tetragonal Y2LuInO in No. 123 was studied in HSE06 (remark: doubtful: it includes the strain energy of another functional's geometry), where its formation energy from the elements equals -1.46 eV atom⁻¹.
Within OFR2, orthorhombic HfVPt2 in No. 74 is found to have a formation energy from the elements of -0.62 eV atom⁻¹.
rhombohedral Mg2Ga3 in No. 166 was studied in PBEsol, where its formation energy from the elements equals -0.09 eV atom⁻¹.
orthorhombic PbHgS2 in No. 38 was studied in r2SCAN+rVV10, where its formation energy from the elements equals -0.35 eV atom⁻¹.
Within r2SCAN+rVV10, rhombohedral AlB4N5 in No. 160 (remark: doubtful: it includes the strain energy of another functional's geometry) is found to have a formation energy from the elements of -1.23 eV atom⁻¹.
Within PET-OMAD-S+D3(BJ) (machine-learned potential), BiSI in C2/m is found to have a formation energy from the elements of -0.68 eV atom⁻¹. Measurements on BiSI (Pnma) find a formation enthalpy of -116.3 kJ/mol (powder, 298 K, decomposition pressure measurements).
monoclinic Mg3HfZrTiN6 in No. 5 was studied in LDA (remark: doubtful: it includes the strain energy of another functional's geometry), where its formation energy from the elements equals -1.73 eV atom⁻¹.
Within HSE06, trigonal Rh3Zn2Sb in No. 164 is found to have a formation energy from the elements of -0.67 eV atom⁻¹.